{"compound": "Na5NpO6", "space_group": "C2/m", "system": "ε_biax = +1.5% in the (100) plane", "method": "PBEsol+D3(BJ)+SOC", "average volume per atom [A^3/atom]": 12.5, "experiment": "unstrained Na5NpO6 (C2/m): volume = 13.07 Å³/atom (298 K, diffraction)"}
{"compound": "V4Mo3Cu", "space_group": "P4/mmm", "method": "r2SCAN meta-GGA", "theoretical density [g cm⁻³]": 8.246, "mean nearest-neighbour distance [Å]": 2.621, "a [Å]": 3.078, "unit cell dimension c [Å]": 11.80, "average of the 14 shortest interatomic distances from the Cu site [Å]": 2.770}
{"compound": "ScTiRu", "space_group": "Pmmm", "method": "PET-OMat-S (machine-learned potential)", "bulk modulus [GPa]": 106}
{"compound": "AlWTiHf2N5", "space_group": "Imm2", "system": "uniaxial [010] strain of +2%", "method": "HLE17", "average DOS within approximately ±0.2 eV of the Fermi level [states/eV per atom]": 0.440}
{"compound": "CaEu2Al6Ge6", "space_group": "P-31m", "method": "PET-OMat-S (machine-learned potential)", "enthalpy of formation [eV/atom]": -0.42}
{"compound": "Nb3Mo5", "space_group": "P4/mmm", "method": "HSE12s", "average volume per atom [A^3/atom]": 16.1}
{"compound": "IrSbP", "space_group": "P2_1/c", "system": "ε_biax = +1.6% in the (001) plane", "method": "TASK", "theoretical band gap Eg [eV]": 1.26}
{"compound": "HfNi2Si2", "space_group": "I4/mmm", "system": "uniaxial [100] strain of -0.75%", "method": "DFT (PBEsol)", "average volume per atom [A^3/atom]": 13.2}
{"compound": "TaNbPt14", "space_group": "P-1", "method": "DFT (PBEsol)", "enthalpy of formation [eV/atom]": -0.41}
{"compound": "MgSc2Fe", "space_group": "P4/mmm", "system": "ε_biax = -2% in the (001) plane", "method": "HSE12", "average volume per atom [A^3/atom]": 18.8}
{"compound": "Co3Pt3Cu", "space_group": "Cm", "method": "r2SCAN meta-GGA", "enthalpy of formation [eV/atom]": -0.07}
{"compound": "LaHO2", "space_group": "P2_1/m", "method": "DFT (PBEsol)", "electron band mass [m₀]": 0.53}
{"compound": "La2NiP", "space_group": "Pnma", "method": "DFT (PBEsol)", "lowest zone-center optical phonon frequency (negative if imaginary) [cm⁻¹]": 53.56}
{"compound": "Tl2AlF6", "space_group": "C2/m", "method": "r2SCAN meta-GGA", "average volume per atom [A^3/atom]": 14.9}
{"compound": "Sn3Ge7Si2", "space_group": "Cm", "system": "ε_biax = -2% in the (010) plane", "method": "r2SCAN meta-GGA", "theoretical band gap Eg [eV]": 0.00}
{"compound": "PtPd2Se6", "space_group": "C2/m", "method": "r²SCAN+rVV10", "enthalpy of formation [eV/atom]": -0.36}
{"compound": "ScIn3C3", "space_group": "P63/mmc", "method": "HSE06 hybrid DFT", "average volume per atom [A^3/atom]": 15.3}
{"compound": "BeGePSb", "space_group": "Cc", "method": "HSE06 hybrid DFT", "theoretical band gap Eg [eV]": 0.77}
{"compound": "Fe3As", "space_group": "P6_3/mmc", "system": "parallel spin configuration", "method": "DFT (PBEsol)", "theoretical band gap Eg [eV]": 0.00}
{"compound": "GaCoF6", "space_group": "R-3", "system": "[0001] axis strained by +1.5%, remaining dimensions unchanged", "method": "v2-sregTM", "remark": "doubtful: the run may have ended in a false, metastable or unconverged electronic or spin state", "average DOS within approximately ±0.2 eV of the Fermi level [states/eV per atom]": 0.640}
{"compound": "PtCo4Ni3", "space_group": "P3m1", "method": "r²SCAN+rVV10", "average volume per atom [A^3/atom]": 11.4}
{"compound": "V4AuAlGe2", "space_group": "P-6m2", "method": "r2SCAN meta-GGA", "average DOS within approximately ±0.2 eV of the Fermi level [states/eV per atom]": 0.975}
{"compound": "Ca5MgTe5S", "space_group": "Cm", "method": "PET-OMat-S+D3(BJ) (machine-learned potential)", "average volume per atom [A^3/atom]": 28.8}
{"compound": "Ag3TlZrS4", "space_group": "P-43m", "method": "DFT (PBEsol)", "directionally averaged hole effective mass (harmonic mean) [m₀]": 0.747, "Voigt–Reuss–Hill shear modulus [GPa]": 6.06, "VRH-averaged elastic modulus E [GPa]": 17.34, "C11 [GPa]": 68.33, "C12 [GPa]": 28.60}
{"compound": "Ta5Nb5Mn2", "space_group": "Pmm2", "system": "ordered Pmm2 structure with 34% unlike-atom pairs", "method": "OFR2", "average DOS within approximately ±0.4 eV of the Fermi level [states/eV per atom]": 1.036}
{"compound": "IrMn", "space_group": "P4/mmm", "system": "[110]–[001] shear strain: +2.4%", "method": "DFT (PBEsol)", "mean nearest-neighbour distance [Å]": 2.565, "minimum first-shell coordination distance d_min of Mn [Å]": 2.565, "longest Mn bond length in the first coordination shell [Å]": 2.660}
{"compound": "CoIn6", "space_group": "P4/mmm", "system": "+2% uniaxial strain along [100]", "method": "DFT (PBEsol)", "average volume per atom [A^3/atom]": 22.8}
{"compound": "Sc4Ag2NiAl", "space_group": "R-3m", "method": "HSEsol+SOC", "theoretical band gap Eg [eV]": 0.00}
{"compound": "CF2OS", "space_group": "P21/c", "method": "HSE06+D3(BJ)", "average volume per atom [A^3/atom]": 16.6}
{"compound": "Sc2ZrTiCo4", "space_group": "P4/mmm", "method": "BEEF-vdW", "average DOS within approximately ±0.2 eV of the Fermi level [states/eV per atom]": 0.503, "spin polarisation near the Fermi level [%]": 53.12, "highest spin magnetic moment among all atomic sites [Bohr magnetons]": 0.885}
{"compound": "CsCl-type PdAl", "system": "ε_biax = +0.8% in the (001) plane", "method": "LAK", "average DOS within approximately ±0.2 eV of the Fermi level [states/eV per atom]": 0.310, "mean carrier speed at the Fermi energy [10⁵ m/s]": 10.80}
{"compound": "HgB2C8N8", "space_group": "P-3m1", "system": "under an applied pressure of 1.5 GPa", "method": "B3PW91", "theoretical band gap Eg [eV]": 6.57}